[optB88-vdW] MoSSe in R3m, sheet, 4 layers: computed electronic band gap = 0.72 eV [measured: MoSSe (P3m1): optical gap = 1.78 eV (film, 1 layer, 0 K, photoluminescence of the neutral exciton)]